Calculated properties

With DFT-PBEsol, we obtain for a two-dimensional crystal of BiSbTe3 (+0.5% biaxial strain in its plane) an E_strain of 0.356 meV per atom and an avg. in-plane σ_2D (tension > 0) of 0.366 N/m. With DFT-PBE, we obtain for C2SiTi (P63mc) a lowest optical-branch frequency at the BZ center (negative for an imaginary mode) of 101.8 1/cm. With PBE+U, we obtain for Co3Mn4O6F6 (I-43m) a ΔH_f of -1.86 eV per atom. Calculations on GeO7Sc2Si (Cm) (-3% biaxial strain in the (001) plane) with rigid-ion Morse (force field) yield a volume per atom of 11.7 Å3/atom. Calculations on a two-dimensional crystal of BNO2 (+1% uniaxial strain in its plane, at right angles to a shortest lattice vector, other dimensions held) with DFT (LDA) (remark: doubtful) yield an electron affinity of 7.45 eV. Calculations on CoFe2Pt (Pmm2) (+0.8% biaxial strain in the (001) plane) with EAM (force field) (remark: doubtful: it relaxed to a cell whose proportions differ from the given one's by over 8%) yield an E_strain of 0.917 meV per atom and a mean in-plane stress σ_∥ (positive = tensile) of 1.574 GPa. Calculations on Cd5ZnP2BiAs (Amm2) (-1.5% biaxial strain in the (001) plane) with DFT-PBEsol yield an E_strain of 2.337 meV per atom and a mean in-plane stress σ_∥ (positive = tensile) of -0.978 GPa. With revPBE, we obtain for Lu2Ru3Si5 (Ibam) (on the lattice of Lu2Co3Si5) a near-Fermi-level density of states (DOS, window half-width ≈ 0.4 eV) of 0.335 states/eV per atom. With PBE+D3(BJ), we obtain for ordered BiSbS1.5Se1.5 (R3m) a calculated smallest direct gap of 0.315 eV. With MACE-MPA-0 (machine-learned potential), we obtain for a two-dimensional crystal of Sb2SnTe4 (-1% biaxial strain in its plane) an E_strain of 1.190 meV per atom and an avg. in-plane σ_2D (tension > 0) of -0.811 N/m. Calculations on ordered In0.25Sc0.75N (Pmm2) with SCAN (remark: doubtful) yield a harmonic mean of the directional hole effective masses of 0.739 m_0. With DFT-PBEsol, we obtain for MnS2 (Pnnm) (+1.5% uniaxial strain along [100]) a net spin moment of 0.00 μB/atom. Calculations on NiAl2 (P-3m1) (+1.5% biaxial strain in the (0001) plane, other dimensions held) with MS2 yield a calculated band-gap energy of 0.00 eV. Experiment gives Bi2Te3 (R-3m) a bulk modulus of 32.5 GPa (alpha, rhombohedral tetradymite). With PBE+D3(BJ), we obtain for Bi2Te3 (R-3m) a compression modulus of 38 GPa. Calculations on ReS2Se2Ti (P3m1) with rVV10 (remark: doubtful) yield a near-Fermi-level density of states (DOS, window half-width ≈ 0.4 eV) of 0.579 states/eV per atom and a spin polarization near the Fermi level of 8.76 %. With DFT-PBEsol, we obtain for a two-dimensional crystal of S4Se2W3 (remark: doubtful) an E_vac − E_VBM of 5.29 eV. Calculations on O8Si3Ti (P2/m) with DFT-PBE yield a harmonic mean of the directional hole effective masses of 1.646 m_0. With DFT-PBEsol, we obtain for ordered InGa0.5Al0.5O3 (P-6m2) a compression modulus of 191 GPa. With PBEsol+D3(BJ), we obtain for AsBeLi (P4/nmm) (+2.25% biaxial strain in the (110) plane) (remark: without LO-TO splitting) a highest optical phonon frequency at Γ of 576 1/cm. With WC, we obtain for ordered Hf0.5Ti0.5C (P4/mmm) a near-Fermi-level density of states (DOS, window half-width ≈ 0.2 eV) of 0.147 states/eV per atom. With revPBE, we obtain for MoS5V (I4mm) (remark: doubtful: it includes the strain energy of another functional's geometry) a ΔH_f of -0.18 eV per atom. With MACE-MPA-0 (machine-learned potential), we obtain for AuGaGe2Sc2 (Pmm2) a ΔH_f of -0.55 eV per atom. Calculations on ordered W0.75Mo0.25O3 (Pmm2) (-2.4% biaxial strain in the (001) plane, other dimensions held) with HSE06@PBE yield a calculated smallest direct gap of 1.993 eV. With PET-OMAD-S (machine-learned potential), we obtain for ordered LiTa0.5Nb0.5O3 (R3) (+2.25% biaxial strain in the (11-20) plane) an E_strain of 8.274 meV per atom and a mean in-plane stress σ_∥ (positive = tensile) of 5.315 GPa. With DFT-PBEsol, we obtain for B20 RuGe (P213) a ΔH_f of -0.33 eV per atom. With DFT-r2SCAN, we obtain for LaNbCoAu (Amm2) (on the lattice of LaZrCoAu) a near-Fermi-level density of states (DOS, window half-width ≈ 0.2 eV) of 0.977 states/eV per atom and a mean Fermi velocity ⟨v_F⟩ of 2.792 10⁵ m/s. Calculations on AuInO3 (C2/c) with DFT-PBE (remark: doubtful) yield a calculated band-gap energy of 1.12 eV. Calculations on BaHgF2Cl2 (R-3m) with PET-OMAD-S+D3(BJ) (machine-learned potential) yield a volume per atom of 23.8 Å3/atom. Calculations on K8O6V (Cmc21) with PBE+U yield a net spin moment of 0.07 μB/atom. With GW (G0W0 from PBE), we obtain for O4SiTi (Cmmm) (+2.4% uniaxial strain along [100], other dimensions held) a calculated band-gap energy of 2.71 eV. With DFT-PBE, we obtain for MoN3W2 (P-6m2) a near-Fermi-level density of states (DOS, window half-width ≈ 0.2 eV) of 0.556 states/eV per atom. With SevenNet-0 (machine-learned potential), we obtain for InNi2Sb (P-6m2) a volume per atom of 17.4 Å3/atom.